| Compound | Symmetry | Case | Theory | Remark | Result | expt. |
|---|---|---|---|---|---|---|
| TeAsI | P3m1, #156 | - | PET-MAD-S 1.6+D3(BJ) (machine-learned potential) | - | lowest optical phonon at the zone centre (negative if imaginary) 68.37 cm⁻¹; mean lattice thermal conductivity at 300 K 4.180 W/(m K); lattice thermal conductivity across the c axis at 300 K 5.721 W/(m K); lattice thermal conductivity along the c axis at 300 K 1.100 W/(m K); mean lattice thermal conductivity at 300 K with a single isotope of each element 4.203 W/(m K) | - |
| RbAgSi2 | P4/mmm, #123 | - | PBEsol | - | computed smallest direct gap 0.733 eV | - |
| BeZnB | F-43m, #216 | - | PBEsol | - | formation energy 0.26 eV/atom | - |
| NiAs-type NbS | - | - | HISS | - | volume 15.2 Å³/atom | volume = 15.42 Å³/atom (diffraction) |
| HfTiSi2O8 | I-4m2 | - | r2SCAN | - | computed smallest direct gap 3.064 eV | - |
| CdGa2GeAs4 | I-42m | - | PBEsol | - | volume 23.8 Å³/atom | - |
| Ba4Zr3O10 | I4/mmm, #139 | - | HSE06 | - | lowest optical phonon at the zone centre (negative if imaginary) 56.01 cm⁻¹ | - |
| Pb4SnSe2Te3 | R3m, #160 | - | PET-OMat-S (machine-learned potential) | - | volume 32.7 Å³/atom | - |
| Fr2MoOI5 | I4mm, #107 | - | HSE06 | not the ground state; without LO-TO splitting | highest zone-center phonon 1027 cm-1 | - |
| HfTiN | Cmmm | - | HSE06 | - | density of states within about 0.4 eV of the Fermi level 0.341 states/eV per atom; highest zone-centre vibration of the computed cell 609.0 cm⁻¹; energy of mixing from Ti2N and Hf2N in the P42/mnm structure 17.52 meV/atom | - |
| K2HOCl | P2_1/m, #11 | +2% strain applied along the [001] axis | r2SCAN | - | lattice constant a 6.394 Å; lattice constant b 4.170 Å; lattice constant c 8.326 Å; density 2.052 g/cm³; mean distance to the nearest neighbour 2.024 Å; shortest distance from Cl to its first shell of neighbours 2.903 Å | - |
| Zr3TiSe8 | Cm | - | PBEsol | - | bulk modulus 68 GPa | - |